Q: What does GGA-PBEsol give for epsilon-Cu3Sn in Pmmn?
A: The average volume per atom is 14 A^3/atom.
Measurements on it find a volume of 14.05 Å³/atom (diffraction).